Computed values

DFT (PBEsol) predicts that Ba3TiSn2O9 [P-3m1, #164] has a volume of 13.5 Å³ per atom. hybrid DFT (HSE06) predicts that ordered Zn0.5Hg0.5TiO3 [R3, #146] (under uniaxial strain of -1.2% in the [0001] direction) has a theoretical energy band gap of 4.02 eV. PET-OMAD-S (machine-learned potential) gives NaCaAs [F-43m, #216] a volume of 27.1 Å³ per atom. hybrid DFT (HSE06) gives BeMgCd2Te4 [P-42m] (-1.6% biaxial strain in the (001) plane) a theoretical smallest valence-to-conduction band gap at the same k-point of 2.345 eV. mBEEF gives CaAuZn2 [R3m, #160] a volume of 21.7 Å³ per atom. DFT (PBEsol) gives ordered Cs0.5Rb0.5AuClF2 [Cm, #8] a cell parameter along the b axis of 6.392 angstrom, a cell parameter along the c axis of 8.596 angstrom, a mass density of 4.907 g/cm3, an average nearest-neighbor distance of 2.246 angstrom and a lattice parameter β (conventional cell) of 113.6 degrees. r2SCAN+rVV10 gives RbFeSe2 [C2/c, #15] a highest spin moment of any atom of 3.485 μB. In experiments on it, the ordered moment is 2.66 μB (powder, for Fe, neutron diffraction). DFT (PBEsol) predicts that ordered ZrTa1.5Nb1.5O6 [P1, #1] has a formation enthalpy of -2.71 eV per atom. DFT (PBEsol) predicts that GaNbO4 [C2/m] has a wavenumber of the lowest-lying optical phonon at the Brillouin zone centre (negative if imaginary) of 106.7 1/cm, an average lattice thermal conductivity at 300 K of 8.555 W/m·K and a mean phonon thermal conductivity κ_ph at 300 K, excluding phonon-isotope scattering of 8.570 W/m·K. PBEsol+DMFT gives ε-Fe3N a theoretical energy band gap of 0.00 eV. r2SCAN+D3(BJ) gives ordered Mg0.2Cd0.8Te0.4S0.6 [Cm, #8] (remark: doubtful: it includes the strain energy of another functional's geometry) a ΔH_mix relative to MgCd4Te5 (Imm2) and MgCd4S5 (Imm2) of 33.26 meV atom⁻¹. LDA+SOC gives Cu2Al2S3Te [C2] a theoretical smallest valence-to-conduction band gap at the same k-point of 1.131 eV.